PtPdGe₂ (010) surface (Pmn2₁), film thickness 5.8 Å
functional: GGA-PBE
vacuum work function: 4.68 eV

V₃Co (Pm3̄n), point defect Mn_Co, site fraction 1/8
functional: GGA-PBEsol
ΔE_sub: 0.08 eV

GaGe₂SbTe₅ (P3m1), neutral point defect Fᵢ, pure-element reservoirs, 36-atom supercell
functional: PET-MAD-S 1.6 (machine-learned potential)
remark: doubtful: it includes the strain energy of another functional's geometry
defect formation energy: -2.97 eV

VNiSi (F-43m)
functional: GGA-PBEsol
net magnetic moment μ: 0.29 μB/atom

CoPdNi (110) surface (I4mm), film thickness 5.5 Å
functional: GGA-PBE
net magnetic moment μ: 0.99 μB/atom

GST-124, point defect Pb_Sb (site 2 of 2) in a sheet, x_Pb = 25%
functional: r²SCAN
remark: doubtful
vacuum work function: 5.06 eV

TiMo₂TaS₈ (Pmm2), neutral point defect V_S (next to 2 Mo and 1 Ti), 24-atom simulation cell
functional: GFN1-xTB (tight binding)
density of states within about 0.4 eV of the Fermi energy: 0.674 states/eV per atom

TaMoSe₄ (Cm), sheet, 1 monolayer
functional: GGA-PBE
remark: doubtful: it includes the strain energy of another functional's geometry
cleavage energy: -0.09 J/m2

ordered Si₀.₅Ge₀.₅O₂ (C222₁)
functional: r²SCAN
calculated electronic band gap: 4.87 eV

elemental silicon-I (001) surface, 9.6 Å slab, dangling bonds saturated with H
functional: HSE
ionization energy: 5.55 eV

beryllium dichloride (P3̄m1)
functional: r2SCAN+D4
cell volume per atom: 17.5 Å³/atom
expt.: BeCl2 (Ibam): volume 22.58 Å³/atom (diffraction)

manganese thiophosphate (C2/m)
functional: HSE
remark: not the ground state
maximum spin magnetic moment on a single atom: 4.499 μB
expt.: ordered moment 4.43 μB (monoclinic layered, antiferromagnetic, for Mn, neutron powder diffraction)

Y₃Lu₂AlO₉ (P31m)
functional: GGA-PBE
electron effective mass: 0.44 m_e

corundum-type indium sesquioxide (0001) surface, film thickness 4.9 Å
functional: HSE06@PBE
calculated minimum direct band gap: 2.600 eV
expt.: bulk In2O3 (cubic, Ia-3): band gap 2.8 eV (direct)

Cd₃SSeTe (010) surface (Imm2), film thickness 8.9 Å
functional: GGA-PBE
ionization energy: 5.44 eV

VWO₅ (Pm)
functional: GGA-PBEsol
cell volume per atom: 12.4 Å³/atom

boron nitride, point defect Si_B in a sheet, x_Si = 6.25%
functional: r²SCAN
remark: doubtful
ionization energy: 4.73 eV

ordered Si₁.₅Ge₁.₅N₄ (Pm)
functional: r²SCAN
calculated largest energy gap near the Fermi level: 3.733 eV
calculated energy separation between the highest filled and lowest empty states: 3.733 eV

platinum ditelluride (P3̄m1), point defect Bi_Te, site fraction 1/18
functional: GGA-PBE
remark: doubtful: the average over energy may be far from the value at the Fermi level itself, and can even change the other way
density of states within about 0.4 eV of the Fermi energy: 0.356 states/eV per atom

MgRuSn₄ (I4/mcm), neutral point defect Mgᵢ, pure-element reservoirs, 24-atom supercell
functional: r²SCAN
defect formation energy: 2.65 eV

hafnium mononitride (P6₃/mmc)
functional: BLYP
density of states within about 0.2 eV of the Fermi energy: 0.255 states/eV per atom

Cs₃CuO (P6₃/mmc)
functional: SevenNet-l3i5 (machine-learned potential)
cell volume per atom: 39.5 Å³/atom

TiCo₂Al (P4/mmm)
functional: PW91
density of states within about 0.4 eV of the Fermi energy: 0.600 states/eV per atom
DOS spin polarization near EF: 31.47 %
maximum spin magnetic moment on a single atom: 0.501 μB
expt.: TiCo2Al (Fm-3m): ordered moment 0.35 μB (for Co)

bismuth antimonate (Cmmm), neutral point defect V_Bi, 24-atom simulation cell
functional: AM05
remark: doubtful
total spin moment per cell: 0.425 μB
maximum spin magnetic moment on a single atom: 0.050 μB